Computed values

We ran HSE06@PBE on a 2D slab of SnGe3S4Se4 and found that its theoretical band-gap energy is 0.9 eV.
When HfNbZrTiO8 (No. 82) is calculated with PBE, the theoretical band-gap energy is 0.0 eV.
We ran HSE06@PBE on the (010) surface of Ga3AlP2As2 (Cm) (7.9 Å film) and found that its theoretical band-gap energy is 1.8 eV.
We ran rSCAN on Zr3CN (No. 161) and found that its theoretical band-gap energy is 0.0 eV.
When Ca3SSe2 (No. 187) is calculated with PBE, the theoretical band-gap energy is 2.2 eV.
When a (110) slab of NaCl-type cadmium sulfide (17.2 Å thick) is calculated with PBE, the theoretical band-gap energy is 0.0 eV. As measured, bulk CdS (P63mc) has a band gap of 2.4 eV (295 K).
We ran PBE+D3 on BaSrF2Cl2 (No. 74) and found that its theoretical band-gap energy is 5.7 eV.
We ran LDA on a (110) slab of zircon-type hafnium silicate (7.0 Å thick) and found that its theoretical band-gap energy is 4.3 eV. Experiment gives bulk HfSiO4 (amorphous) a band gap of 6.0 eV.
We ran LDA on the (010) surface of AlNbO4 (Pnc2) (4.6 Å film) and found that its theoretical band-gap energy is 3.8 eV.
We ran HSE06@PBE on Ga2TeSe (R3m) and found that its theoretical band-gap energy is 0.7 eV. When GaTe0.5Se0.5 (alloy, monoclinic, C2/m) is measured, the band gap is 1.8 eV (nanostructure, photoluminescence).
When In3As2Sb (No. 119) is calculated with PW91, the theoretical band-gap energy is 0.0 eV.
We ran PBE on the (11-20) surface of WC-type TaC (P-6m2) (9.2 Å film) and found that its theoretical band-gap energy is 0.0 eV.
When the (11-20) surface of ScAgS2 (R3m) (3.7 Å film) is calculated with PBE, the theoretical band-gap energy is 1.9 eV.
We ran PBE+D3(BJ) on a (010) slab of GeSiO4 (No. 65) (15.3 Å thick) and found that its theoretical band-gap energy is 2.2 eV.
We ran LDA on a 2D slab of MgAl2S4 (magnesium thioaluminate) (No. 166) (1L) and found that its theoretical band-gap energy is 2.0 eV. In experiments on MgAl2S4 (Pnma), the optical gap is 4.33 eV (at 13 K, by optical absorption, on a single crystal).
We ran HSE06@PBE on a sheet of epsilon-InSe (P-6m2) (3 layers) and found that its theoretical band-gap energy is 1.3 eV. Experimentally, InSe (P-6m2) has an optical gap of 2.84 eV (film, 1 layer, 300 K, photoluminescence).
When YAlO3 (R32) is calculated with LDA, the theoretical band-gap energy is 4.0 eV.
We ran AM05 on Nb2W2S6TeSe (No. 6) and found that its theoretical band-gap energy is 0.0 eV.
When a (11-20) slab of WP (tungsten phosphide) (No. 187) (6.4 Å thick) is calculated with PBE, the theoretical band-gap energy is 0.0 eV. Measurements on bulk WP (B31, Pnma) find a band gap of 0 eV (a metal, no gap).
We ran PBEsol on a (010) slab of Li3Ga2AlO6 (No. 12) (4.3 Å thick) and found that its theoretical band-gap energy is 2.1 eV.
We ran rev-vdW-DF2 on the (11-20) surface of hcp Ag (P63/mmc) (8.8 Å film) and found that its theoretical band-gap energy is 0.0 eV. In experiments on bulk Ag (phase not stated), the band gap is 0 eV (a metal, no gap).
When a (11-20) slab of MgCdTe2 (No. 160) (9.2 Å thick) is calculated with HSE06@PBE, the theoretical band-gap energy is 2.6 eV.
We ran PBEsol on A-type lutetium oxide (No. 164) and found that its theoretical band-gap energy is 3.8 eV. Experiment gives Lu2O3 (Ia-3) a band gap of 5.5 eV (optical edge).
We ran GLLB-SC on HfCl4 (hafnium tetrachloride) (No. 13) and found that its theoretical band-gap energy is 6.4 eV.
When 2H-tin disulfide (No. 164) is calculated with HSE06, the theoretical band-gap energy is 2.1 eV. Experiment gives SnS2 (P-3m1) a band gap of 2.2 eV (n-type).
We ran HSE06 on InGaN2 (No. 166) and found that its theoretical band-gap energy is 1.7 eV. As measured, In0.5Ga0.5N (alloy, wurtzite, P63mc) has a band gap of 1.75 eV (film, 295 K, optical absorption).
We ran LDA on the (11-20) surface of PdNi (R-3m) (5.3 Å film) and found that its theoretical band-gap energy is 0.0 eV.
When a 2D slab of BiSbTe3 (No. 10) (1L) is calculated with HSE06@PBE, the theoretical band-gap energy is 1.2 eV.
We ran revPBE on a 2D slab of WMoS4 (No. 6) (1L) and found that its theoretical band-gap energy is 1.8 eV. As measured, WMoS4 (alloy, P63/mmc) has a band gap of 2.2 eV (1 layer, 300 K, scanning tunnelling spectroscopy).
We ran HSE06 on Ba2MnSnO6 (No. 164) (remark: doubtful: the k-points may have missed a band edge, or a crossing of bands) and found that its theoretical band-gap energy is 3.8 eV.
We ran PBE on a (0001) slab of trigonal tellurium (No. 152) (11.9 Å thick) and found that its theoretical band-gap energy is 0.0 eV. As measured, bulk Te (hexagonal, P3121) has a band gap of 0.33 eV.
When a (010) slab of orthorhombic chromium arsenide (7.2 Å thick) is calculated with PBEsol, the theoretical band-gap energy is 0.0 eV. Experimentally, bulk CrAs (MnP type, Pnma) has a band gap of 0 eV (a metal, no gap).